Calculated properties

| crystal | symmetry | case | expt. | functional | remark | result |
|---|---|---|---|---|---|---|
| wurtzite ZnO | P6₃mc | - | a = 3.25, c = 5.19 Å (zincite) | optB86b-vdW | - | length of lattice vector a 3.251 angstrom; unit cell dimension c 5.254 angstrom |
| Hg₃AsS₄Cl | P6₃mc | geometry optimized with r2SCAN | - | QSGW | - | calculated smallest direct gap 3.49 eV |
| Mn₄Nb₂O₉ | P3̄c1 | - | - | r2SCAN meta-GGA | - | formation enthalpy -2.43 eV atom⁻¹ |
| CdCl2-type NiCl₂ | R3̄m | - | formation enthalpy = -75.5 kcal/mol (298 K) | vdW-DF-cx | - | formation enthalpy -0.75 eV atom⁻¹ |
| Ca2InNbO6 | P21/c | - | - | HSE06 hybrid DFT | - | calculated bandgap 5.15 eV |
| MnGa4 | Im-3m | - | a = 5.596 Å (cubic PtHg4 type, 300 K, powder X-ray diffraction) | PBE0 | - | length of lattice vector a 5.641 angstrom |
| TmPO4 | I41/amd | - | bulk modulus = 144 GPa (zircon, 300 K, high-pressure XRD) | revTPSS, Reuss's bound, as under hydrostatic pressure | - | bulk modulus B0 146 GPa |
| K₂WO₄ | C2/m | - | formation enthalpy = -2.342 eV/atom (298.15 K, assessed thermochemical value) | r²SCAN+rVV10, corrected for spin-orbit coupling | - | formation enthalpy -2.38 eV atom⁻¹ |
| Y₃Ga₅O₁₂ | Ia3̄d | - | - | MS2 | - | formation enthalpy -2.63 eV atom⁻¹ |
| ZrSnS₃ | Pnma | - | a = 9.188, b = 3.717, c = 13.839 Å (diffraction, on the paper's own axes) | B3LYP | it relaxed far from the starting structure | length of lattice vector a 10.031 angstrom; lattice constant b 3.802 angstrom; unit cell dimension c 15.041 angstrom |
| post-perovskite CaIrO₃ | - | - | a = 3.147, b = 9.863, c = 7.299 Å (post-perovskite, Cmcm setting, quoted from earlier work, on the paper's own axes) | r2SCAN meta-GGA | - | length of lattice vector a 3.170 angstrom; lattice constant b 9.778 angstrom; unit cell dimension c 7.288 angstrom |
| garnet-type Co₃Al₂Si₃O₁₂ | - | - | - | HSE06+D3 | D3 may have made this false; near a switch in D3 | C33 328 GPa; C44 96.4 GPa; C66 96.4 GPa |
| α-GeSe | Pnma | - | formation enthalpy = -50.3 kJ/mol, or -0.26066 eV/atom (298.15 K) | PET-OMATPES (a learned potential that was trained on r²SCAN), at its own relaxed structure and not DFT's | - | formation enthalpy -0.20 eV atom⁻¹ |
| zinc blende HgSe | - | geometry: r2SCAN-rVV10 | band gap = 0.0 eV (zero-gap material) | HSE06 with spin-orbit coupling | - | calculated bandgap 0.00 eV |
| spinel CdCr2O4 | Fd-3m | - | - | PBE0 | - | calculated smallest direct gap 4.93 eV |
| LuAg2 | I4/mmm | - | - | DFT (PBE) | - | formation enthalpy -0.32 eV atom⁻¹ |
| KInS₂ | C2/c | - | - | LAK | - | length of lattice vector a 11.158 angstrom; lattice constant b 11.155 angstrom; unit cell dimension c 14.995 angstrom; beta 100.79 degrees |
| B1 CdO | - | - | zone-centre TO phonon = 270 cm⁻¹ (cubic) | PET-OMAD, harmonic, on a structure that the potential relaxed and DFT didn't | - | zone-centre transverse optical phonon frequency 264 cm^-1 |
| 1T-SnSe₂ | P3̄m1 | - | a = 3.83 Å (CdI2-type layered, single crystal, HRTEM) | PBE+D3 | - | length of lattice vector a 3.840 angstrom; unit cell dimension c 6.010 angstrom |
| TiRh3 | Pm-3m | - | Debye temperature = 526 K (calorimetric) | MS2 | - | longitudinal velocity of sound 6.56 km s⁻¹; transverse sound speed cT 3.75 km s⁻¹; Debye temperature θD 513 K |
| Ti₄O₇ | P1̄ | - | - | DFT (PBEsol) | - | net spin moment 0.06 Bohr magnetons per atom |
| Si₂ON₂ | Cmc2₁ | - | a = 8.872, b = 5.492, c = 4.849 Å (diffraction, on the paper's own axes) | B3LYP | - | length of lattice vector a 8.915 angstrom; lattice constant b 5.536 angstrom; unit cell dimension c 4.888 angstrom |
| ZrSiS | P4/nmm | - | a = 3.546, c = 8.055 Å (tetragonal layered) | MS2 | - | length of lattice vector a 3.546 angstrom; unit cell dimension c 8.083 angstrom |
| zinc-blende GaAs | F-43m | - | volume = 22.59 Å³/atom (diffraction) | MS2 | - | mean atomic volume 22.6 A^3/atom |
| Ga₄SnS₇ | Pc | geometry optimized with r2SCAN | band gap = 3.1 eV | LC-ωPBE | - | calculated bandgap 8.06 eV |
| TlGaTe₂ | I4/mcm | - | volume = 30.48 Å³/atom (diffraction) | optB86b-vdW | - | mean atomic volume 30.6 A^3/atom |
| vacancy-ordered double perovskite Cs₂TeBr₆ | Fm3̄m | - | a = 10.869 Å (powder, synchrotron X-ray diffraction) | MS2 | - | length of lattice vector a 11.092 angstrom |
| Pb₂NbO₂(SeO₃)₂Cl | P2₁ | - | - | PBE+D3 | D3 may have made this false | formation enthalpy -1.48 eV atom⁻¹ |
| K3Ta2AsS11 | Cc | on the r2SCAN structure | optical gap = 2.21 eV (powder, electronic absorption spectroscopy) | B3LYP | it relaxed far from the starting structure | calculated bandgap 3.19 eV |
| CsCl-type RuAl | - | - | volume = 13.39 Å³/atom (diffraction) | r²SCAN0 | - | mean atomic volume 13.0 A^3/atom |
| ε-FeSi | - | - | highest zone-centre phonon = 466 cm⁻¹ (cubic, single crystal, 20 K, infrared reflectivity with Kramers-Kronig analysis) | DFT (PBE) | without LO-TO splitting | highest phonon wavenumber at q = 0 (without LO–TO splitting) 463 cm^-1 |
| alpha-Dy₂S₃ | - | - | volume = 21.38 Å³/atom (diffraction) | AM05 | - | mean atomic volume 20.7 A^3/atom |